Simulation summary

[BLYP] face-centered cubic rhodium metal: volume per atom = 14.9 Å³/atom [observed: volume = 13.75 Å³/atom (diffraction)]